DFT results

At the PBEsol level, CuPtCaGe2 (I-4m2, No. 119) shows a density of states N(E) averaged over approximately EF ± 0.2 eV of 0.463 states/eV per atom, a G_Hill of 29.60 GPa, a polycrystalline Young's modulus (Hill) of 80.71 GPa, a C11 of 153.0 GPa, a C12 of 47.69 GPa and a C13 of 83.49 GPa. At the LDA level, Ga2PdF6 (Fm-3m, No. 225) shows a hole conductivity effective mass (directional harmonic mean) of 1.706 m0, a G_Hill of 7.00 GPa, a polycrystalline Young's modulus (Hill) of 19.79 GPa, a C11 of 51.01 GPa and a C12 of 31.58 GPa. According to r²SCAN+rVV10, InAuNi (Imma, No. 74) has a formation enthalpy of -0.14 eV/atom. At the HSE06 level, Al4PAs2Sb (P-42m, No. 111) shows a calculated E_gap of 1.24 eV. According to HSE12s, TaCa3N3 (Cmcm, No. 63) has a calculated E_gap of 1.19 eV. According to PBEsol, InMg3Ni2Rh2 (Fmmm, No. 69) has a V/N of 14.5 Å³ per atom. At the HSE06 level, Sc2CH2 (P-3m1, No. 164) shows a calculated E_gap of 0.00 eV. At the PBEsol level, Rh4Nb3TaLa2 (C222, No. 21) shows a K0 of 139 GPa. At the MACE-MPA-0 (machine-learned potential) level, Zn6MgO7 (Imm2, No. 44) shows a K0 of 128 GPa. According to HISS, CdZn4Se5 (R3m) has a calculated E_gap of 2.37 eV. Experimentally, Cd0.2Zn0.8Se (alloy, zincblende, F-43m) has a band gap of 2.37 eV (film, 300 K, spectroscopic ellipsometry). According to PBEsol, Ag5Sr (P6/mmm, No. 191) (+3% biaxial strain in (11-20), no Poisson relaxation) (remark: without LO-TO splitting) has a maximum zone-center phonon frequency (no LO-TO splitting) of 177 cm^-1. At the r²SCAN+D3(BJ) level, AuAgN4Te2 (P-1, No. 2) (+0.75% axial strain in the [010] direction) shows a minimum optical phonon frequency ω_min at the Γ point (imaginary modes negative) of 38.64 cm^-1.